DFT-r2SCAN run on D022 ZrAl3 in I4/mmm finished: formation energy = -0.49 eV/atom; vs lab value: ZrAl3 (D023 tetragonal (tI16), I4/mmm): formation enthalpy = -206.4 kJ/mol, or -0.5348 eV/atom (298 K, solution calorimetry in liquid Al)